| Crystal | Space group | Case | Theory | Remark | Result | lab value |
|---|---|---|---|---|---|---|
| Ag<sub>3</sub>PS<sub>4</sub> | Pmn2<sub>1</sub> | - | AM05+U | - | calculated min. direct gap 1.082 eV | band gap = 2.43 eV (powder, diffuse reflectance) |
| YMn2Sb2 | P-3m1 | at 6 GPa | GGA-PBE | - | magnetic moment 0.0 μ_B/atom | - |
| Pb<sub>2</sub>HfSnO<sub>6</sub> | P4/mmm | at 2.5 gigapascals | GGA-PBE | - | effective mass of electrons 0.30 m0 | - |
| hcp Na | - | - | DFT-LDA | - | V/N 33 Å³/atom | volume = 37.81 Å³/atom (5 K, diffraction) |
| WVC | Pna21 | - | r²SCAN | - | V/N 12 Å³/atom | - |
| Sr<sub>2</sub>ZrTiO<sub>6</sub> | Amm2 | - | GGA-PBEsol | - | V/N 13 Å³/atom | - |
| SnSiSe<sub>4</sub> | Cmmm | - | MACE-MPA-0 (machine-learned potential) | - | V/N 25 Å³/atom | - |
| RbScHf<sub>2</sub>O<sub>6</sub> | Amm2 | at 5 gigapascals | r²SCAN | - | V/N 13 Å³/atom | - |
| zinc-blende InP | - | (001) plane strained biaxially by -2% | PBE+D4 | - | effective mass of electrons 0.06 m0 | unstrained InP (F-43m): electron mass = 0.079 m_e |
| V<sub>2</sub>STe<sub>2</sub> | P-6m2 | AFM, alternating (11-20) planes | TPSS | doubtful: it includes the strain energy of another functional's geometry | energy relative to the ferromagnetically initialized configuration -12.60 meV per V atom | - |
| gray Se | - | -1.5% uniaxial deformation along [11-20] | GLLB-SC | doubtful | harmonic average of the effective mass of holes over crystal directions 0.400 m0 | unstrained Se (trigonal, P3121): hole mass = 1.4 m_e (density-of-states) |
| cubic BaZrO<sub>3</sub> | Pm-3m | (110) plane strained biaxially by +1.6% | GGA-PBE | - | lowest zone-center optical phonon frequency (negative if imaginary) 57.75 cm-1; ⟨ε<sub>∞</sub>⟩ 4.878; direction-averaged n(0) 2.208 | unstrained BaZrO3 (Pm-3m): electronic permittivity = 4 |
| Li<sub>2</sub>BiNbO<sub>6</sub> | Amm2 | - | LAK | doubtful | harmonic average of the effective mass of holes over crystal directions 3.354 m0 | - |
| L12 PdCu3 | Pm-3m | -3% biaxial strain in the (001) plane | GGA-PBEsol | - | calculated density 10.32 g/cm³; avg. NN distance r<sub>NN</sub> 2.508 angstrom; min. Pd–1NN distance 2.508 angstrom; d<sub>max</sub> from Pd to its first coordination shell 2.599 angstrom; strain perpendicular to the (001) plane 3.940 % | - |
| Cr<sub>2</sub>CO | P-6m2 | - | PBEsol+U | doubtful | average DOS within approximately ±0.2 eV of the Fermi level 0.753 states/eV per atom; avg. Fermi velocity v<sub>F</sub> 3.526 10⁵ m/s | - |
| Mg<sub>3</sub>ZnSn<sub>2</sub>O<sub>8</sub> | R-3m | +1.6% strain along the [0001] axis, no transverse cell relaxation | GGA-PBEsol | - | effective mass of electrons 0.23 m0 | - |